Simulation summary

PBE+D3(BJ) run on anti-Ruddlesden-Popper Ca₄Sb₂O in I4/mmm, #139, +0.8% (001) biaxial strain finished: mean atomic volume = 25.3 Å³/atom [experiment: unstrained Ca4Sb2O (I4/mmm): volume 25.53 Å³/atom (diffraction)]
MACE-MPA-0 (machine-learned potential) run on indium niobate (InNbO₄) in Cmmm, #65 finished: mean atomic volume = 13.0 Å³/atom [experiment: InNbO4 (P2/c): volume 11.96 Å³/atom (diffraction)]
Stillinger-Weber (force field) run on HgZn₃S₄ in P3m1, #156, +1.5% (0001) biaxial strain finished: mean atomic volume = 21.4 Å³/atom
PET-MAD-S 1.6 (machine-learned potential) run on TiW₄ in C2/m, #12 finished: mean atomic volume = 16.0 Å³/atom
MACE-MPA-0 (machine-learned potential) run on RuNiBi₂ in P-3m1, #164, -0.8% (0001) biaxial strain finished: mean atomic volume = 20.1 Å³/atom
PET-MAD-S 1.6 (machine-learned potential) run on Pb3Si in R3m finished: mean atomic volume = 35.7 Å³/atom
rev-vdW-DF2 run on HgSnSeTe in P-6m2, #187 finished: mean atomic volume = 32.0 Å³/atom
CHGNet 0.3.0 (machine-learned potential) run on bcc lanthanum finished: mean atomic volume = 37.5 Å³/atom [experiment: La (Fm-3m): volume 37.30 Å³/atom (diffraction)]
GFN1-xTB (tight binding) run on NbMo3S7Se in P3m1, +0.5% biaxial strain in the (0001) plane (remark: doubtful: it relaxed to a cell whose proportions differ from the given one's by over 8%) finished: mean atomic volume = 17.7 Å³/atom
MACE-MPA-0 (machine-learned potential) run on wurtzite beryllium sulphide in P6₃mc, #186 finished: mean atomic volume = 14.7 Å³/atom
DFT-PBE run on cesium cobalt trichloride (CsCoCl₃) in P6₃/mmc, #194 finished: mean atomic volume = 28.1 Å³/atom [experiment: volume 27.09 Å³/atom (diffraction)]
rigid-ion Morse (force field) run on Ba₂ZrSnO₆ in P4/mmm, #123, +2.4% (001) biaxial strain finished: mean atomic volume = 14.9 Å³/atom
GFN1-xTB (tight binding) run on AgCu5I6 in Pm, +1.5% uniaxial strain along [010] finished: mean atomic volume = 30.8 Å³/atom
PBE+U run on AgInV2O6 in Cmcm finished: mean atomic volume = 11.2 Å³/atom
vdW-DF run on Nb₂Mo₂CO₃ in P3m1, #156 finished: mean atomic volume = 11.7 Å³/atom
SevenNet-l3i5 (machine-learned potential) run on MoCo2Al in Fm-3m, +1.5% uniaxial strain along [001] finished: mean atomic volume = 12.7 Å³/atom
PET-MAD-S 1.6 (machine-learned potential) run on AlVGe₂ in R3m, #160, at a pressure of 10 GPa finished: mean atomic volume = 16.6 Å³/atom
CHGNet 0.3.0 (machine-learned potential) run on HfCo₂Si in P4/mmm, #123, uniaxially strained by -1% along [110] (remark: doubtful: it relaxed to a cell whose proportions differ from the given one's by over 8%) finished: mean atomic volume = 13.2 Å³/atom
MACE-MPA-0 (machine-learned potential) run on Ta₃NbO₁₀ in Pm, #6, uniaxially strained by -0.5% along [010] finished: mean atomic volume = 14.2 Å³/atom
rVV10 run on h-boron nitride in P6₃/mmc, #194, -2% (0001) biaxial strain finished: mean atomic volume = 8.8 Å³/atom [experiment: unstrained BN (P63/mmc): volume 9.04 Å³/atom (diffraction)]
DFT-PBEsol run on MnFe₃Ni₁₂ in P4/mmm, #123, -1.6% (001) biaxial strain finished: mean atomic volume = 10.5 Å³/atom
r²SCAN+rVV10 run on W₃MoO₁₂ in P4, #75 finished: mean atomic volume = 13.3 Å³/atom
vdW-DF-cx run on tungsten mononitride (WN) in P6₃/mmc, #194 finished: mean atomic volume = 10.1 Å³/atom [experiment: WN (P-6m2): volume 10.23 Å³/atom (diffraction)]
revTPSS run on cubic cesium lead tribromide finished: mean atomic volume = 42.2 Å³/atom [experiment: volume 40.45 Å³/atom (diffraction)]
PBE+D3(BJ) run on wurtzite CdS in P63mc finished: mean atomic volume = 25.2 Å³/atom [experiment: volume 25.12 Å³/atom (diffraction)]
DFT (LDA) run on FeNiS₄ in P2/m, #10, uniaxially strained by +1% along [100] finished: mean atomic volume = 13.5 Å³/atom
DFT (LDA) run on B1 magnesia finished: mean atomic volume = 9.0 Å³/atom [experiment: volume 9.35 Å³/atom (300 K, diffraction)]
DFT-r2SCAN run on ZrReSi in P-62m, #189 finished: mean atomic volume = 16.0 Å³/atom
DFT-PBE run on Ta2O5 in Cmmm, at 2.5 GPa finished: mean atomic volume = 14.0 Å³/atom [experiment: Ta2O5 (Pmmm) at ambient pressure: volume 12.73 Å³/atom (diffraction)]
CHGNet 0.3.0 (machine-learned potential) run on RbTl2Bi in Fm-3m, +0.8% biaxial strain in the (001) plane finished: mean atomic volume = 36.1 Å³/atom
rigid-ion Morse (force field) run on ZrSi3O8 in P-4m2 finished: mean atomic volume = 20.4 Å³/atom
PET-OMat-S (machine-learned potential) run on TiCoSi in P-62m, -1.5% biaxial strain in the (0001) plane finished: mean atomic volume = 12.8 Å³/atom